DFT results

In6PNAs2Sb2 (Cm, no. 8), +3.6% shear, axes [100] and [010]; PET-OMat-S (machine-learned potential); E_strain: 3.362 meV atom⁻¹; shear stress component: 1.065 GPa
MnCl2 (C2/m, no. 12); vdW-DF-cx; volume: 22 A^3/atom
rocksalt TiN (Fm-3m, no. 225); LDA; elastic stiffness constant C44: 175.5 GPa; Poisson's ratio (Voigt–Reuss–Hill average): 0.226; longitudinal sound velocity vl (polycrystalline): 10.32 km/s; transverse sound velocity vt of the polycrystalline aggregate: 6.138 km/s; elastic-constant Debye temperature TD: 967.0 K; vs experiment: C44 163 GPa (cubic), Poisson's ratio 0.25, longitudinal speed of sound 9.4 km/s (Brillouin scattering), transverse speed of sound 5.72 km/s (Brillouin scattering), Debye temperature 636 K (rock-salt (B1))
SnTiS2Se2 (P3m1, no. 156), -1% biaxial strain parallel to (0001); PBE+D3(BJ); (0001) out-of-plane strain: 0.622 %
PdCo3 (P-6m2, no. 187); PET-OMat-S (machine-learned potential); elastic stiffness constant C44: 69.56 GPa; Poisson's ratio (Voigt–Reuss–Hill average): 0.301; longitudinal sound velocity vl (polycrystalline): 5.455 km/s; transverse sound velocity vt of the polycrystalline aggregate: 2.910 km/s; elastic-constant Debye temperature TD: 421.1 K
Ge3Hf3N8 (P-6, no. 174); PET-OMat-S (machine-learned potential); G_VRH: 34.94 GPa; Young's modulus E in the Hill approximation: 96.83 GPa; elastic stiffness constant C11: 189.7 GPa; elastic stiffness constant C12: 130.0 GPa; elastic stiffness constant C13: 92.80 GPa; elastic stiffness constant C33: 261.9 GPa
Heusler MnCo2Si (Fm-3m), on the lattice of MnCo2Ge; PBE; average nearest-neighbor distance ⟨dNN⟩: 2.482 Å; ⟨d⟩ from the Si site to its 8 NNs: 2.482 Å
CrSb2 (Fdd2, no. 43), +3% biaxial strain parallel to (010); PBE; a-axis lattice constant: 12.41 Å; lattice parameter b: 13.63 Å; length of lattice vector c: 6.842 Å; volumetric mass density: 6.784 g/cm^3; average nearest-neighbor distance ⟨dNN⟩: 2.744 Å; d_min(Sb–first shell): 2.744 Å; vs experiment: unstrained CrSb2 (loellingite, Pnnm): density 7.24 g/cm³
FeInLi2S4 (F222, no. 22); PBE; volume: 18 A^3/atom
ordered Si0.5Ge0.5O2 (Cmmm, no. 65), -0.75% biaxial strain parallel to (001); GW (G0W0 from PBE); theoretical VBM–CBM gap: 5.7 eV
Ti2HfBa3O9 (Cmm2, no. 35); PBEsol; wavenumber of the lowest-lying optical phonon at the Brillouin zone centre (negative if imaginary): 89.54 cm⁻¹
AgCl (P63mc, no. 186); revPBE (remark: without LO-TO splitting); highest-frequency Γ mode without LO–TO splitting: 176 cm⁻¹; vs experiment: AgCl (Fm-3m): highest zone-centre phonon 119 cm⁻¹ (25 K, far-infrared reflection)
GaTlS2 (P-6m2, no. 187); HSE06@PBE; theoretical VBM–CBM gap: 1.1 eV; vs experiment: GaTlS2 (monoclinic layered, C2/c): band gap 2.46 eV (300 K)
GaSe, sheet; PBEsol; effective mass of electrons: 0.15 mₑ
Cr2SbTe (P-6m2, no. 187), -1.2% biaxial strain parallel to (0001); PBEsol; volume: 20 A^3/atom
ordered Mg0.5Zn0.5O (R3m, no. 160), +0.8% biaxial strain parallel to (0001); rigid-ion Morse (force field); E_strain: 1.117 meV atom⁻¹; average in-plane stress (σxx + σyy)/2 (tensile > 0): 1.851 GPa